Compound & Symmetry & System & Method & Volume per atom [Å³/atom] & expt. \\
\hline
double perovskite Ba$_{2}$NiMoO$_{6}$ & - & under 4.5 GPa pressure & PET-OMat-S (machine-learned potential) & 13.1 & Ba2NiMoO6 (Fm-3m) at ambient pressure: volume 13.03 Å³/atom (diffraction) \\
rhombohedral WMoC & #160 & - & DFT (PBEsol) & 12.2 & - \\
orthorhombic ordered Zr$_{0.5}$Ti$_{0.5}$Si$_{2}$ & #22 & +1.6% isotropic strain within the (010) plane & r2SCAN meta-GGA & 15.8 & - \\
rhombohedral ordered Ga$_{0.2}$Al$_{0.8}$As & #160 & - & DFT-LDA & 22.3 & - \\
orthorhombic VWN$_{2}$ & #25 & -2.4% uniaxial deformation along [001] & r2SCAN meta-GGA & 9.3 & - \\
rhombohedral TaNbVC$_{2}$ & #160 & +2.25% uniaxial deformation along [0001] & r2SCAN meta-GGA & 12.1 & - \\
trigonal ZrMo$_{3}$C$_{2}$N$_{2}$ & #164 & - & DFT (PBEsol) & 10.7 & - \\
Ti & Im-3m & - & revPBE & 17.5 & volume 17.68 Å³/atom (298 K, diffraction) \\
tetragonal ordered Cd$_{0.5}$Hg$_{0.5}$S & #115 & - & r2SCAN meta-GGA & 25.8 & - \\
HfMoCN & R3m & - & DFT (PBE) & 11.2 & - \\
hexagonal lithium bromide & #194 & -1% isotropic strain within the (10$\bar{1}$0) plane & DFT (PBE) & 20.5 & unstrained LiBr (Fm-3m): volume 20.81 Å³/atom (diffraction) \\
full-Heusler LiPd$_{2}$Si & - & - & r2SCAN meta-GGA & 12.9 & - \\
ZrMoN2 & P-6m2 & +2% biaxial strain in the (0001) plane & DFT-LDA & 11.1 & - \\
monoclinic ordered Sc$_{0.75}$In$_{0.25}$N & #12 & under 1.5 GPa pressure & SevenNet-l3i5 (machine-learned potential) & 11.8 & - \\
rocksalt scandium monosulfide & #225 & +1.5% isotropic strain within the (110) plane & DFT (PBEsol) & 17.4 & unstrained ScS (Fm-3m): volume 17.23 Å³/atom (diffraction) \\
monoclinic ordered In$_{0.5}$Ga$_{1.5}$O$_{3}$ & #8 & - & CHGNet 0.3.0 (machine-learned potential) & 12.3 & - \\
trigonal YGaN$_{2}$ & #156 & +2.4% isotropic strain within the (0001) plane & DFT (PBE) & 15.5 & - \\
Al2NP & R3m & - & DFT (PBE) & 15.3 & - \\
Mg3ZnO4 & Pm-3m & +1% biaxial strain in the (001) plane & rigid-ion Morse (force field) & 9.5 & - \\
Pb2Mo3C3Sn2 & P3m1 & - & vdW-DF-cx & 19.3 & - \\
rhombohedral ordered In$_{0.5}$Al$_{0.5}$N & #160 & - & BLYP & 13.6 & - \\
K2PdC2 & P-3m1 & - & rSCAN & 23.5 & - \\
E-phase TiNiSi & - & - & PET-OMAD-S (machine-learned potential) & 12.8 & volume 13.19 Å³/atom (diffraction) \\
rhombohedral Ca$_{2}$SiCO$_{6}$ & #155 & - & SevenNet-l3i5 (machine-learned potential) & 13.5 & - \\
MgCdZn2Te4 & Cm & - & DFT (PBEsol) & 30.8 & - \\
AuCuSn2 & P3m1 & - & DFT-LDA & 19.9 & - \\
rhombohedral ordered W$_{0.75}$Mo$_{0.25}$ & #166 & +1.2% isotropic strain within the (11$\bar{2}$0) plane & PET-MAD-S 1.6 (machine-learned potential) & 16.1 & - \\
B2 ScRu & Pm-3m & - & DFT-LDA & 15.5 & volume 16.43 Å³/atom (diffraction) \\
WMoS3Se & P3m1 & +3% uniaxial strain along [1-100] & GFN1-xTB (tight binding) & 18.1 & - \\
tetragonal tungsten digermanide & #139 & -1.5% uniaxial deformation along [001] & DFT (PBEsol) & 14.8 & - \\
monoclinic indium monoselenide & - & +1.5% uniaxial deformation along [010] & PBE+D3(BJ) & 26.0 & - \\
trigonal ordered Mg$_{0.25}$Zn$_{0.75}$S & #156 & - & DFT (PBEsol) & 20.0 & - \\